First-principles data

Q: What does DFT (PBEsol) give for tetragonal Ir$_5$CoAl$_4$ [P4/mmm, #123]?
A: The cell volume per atom is 13.2 Å³/atom.

Q: What does DFT (r2SCAN) give for orthorhombic K$_3$F$_2$Br [Immm, #71]?
A: The cell volume per atom is 25.2 Å³/atom.

Q: What does DFT (PBEsol) give for Zr3Ru2NiGa3 [P-62m]?
A: The cell volume per atom is 16.1 Å³/atom.

Q: What does DFT (r2SCAN) give for tetragonal LaZr$_2$Ga$_2$ [I4/mmm, #139]?
A: The cell volume per atom is 23.8 Å³/atom.

Q: What does r2SCAN+D3(BJ) give for monoclinic V$_2$MoSe$_6$ [C2/m, #12]?
A: The cell volume per atom is 20.2 Å³/atom.

Experiment gives MnNi3 (Pm-3m) a volume of 11.60 Å³/atom (diffraction).
Task: estimate the DFT (r2SCAN) result for L12 MnNi3 [Pm-3m].
Answer: cell volume per atom 11.2 Å³/atom

Measurements on ZrSi (Pnma) find a volume of 17.41 Å³/atom (diffraction).
Task: estimate the PET-MAD-S 1.6 (machine-learned potential) result for α-zirconium monosilicide [Pnma, #62].
Answer: cell volume per atom 17.7 Å³/atom

Q: What does DFT (PBEsol) give for monoclinic ScIn$_2$GaAl$_3$N$_7$ [Cm, #8]?
A: The cell volume per atom is 12.4 Å³/atom.

Task: estimate the SevenNet-l3i5 (machine-learned potential) result for orthorhombic Mg$_5$Pt$_6$In [Immm, #71].
Answer: cell volume per atom 16.2 Å³/atom

Q: What does DFT (PBEsol) give for orthorhombic HfSiC$_2$ [Pmc2$_1$, #26]?
A: The cell volume per atom is 12.6 Å³/atom.

Task: estimate the DFT (r2SCAN) result for orthorhombic Mg$_2$Y$_3$Au$_2$AgIn [Amm2, #38].
Answer: cell volume per atom 22.9 Å³/atom

Q: What does r2SCAN+D4 give for monoclinic Rb$_2$CdZn$_2$S$_4$ [C2/m, #12]?
A: The cell volume per atom is 24.1 Å³/atom.